Benchmark for Mn(SO2)2(AsF6)2 (Fdd2)

Volume
- calculated, r2SCAN+U: 14.69 Å³/atom
- lab: 14.80 Å³/atom (diffraction)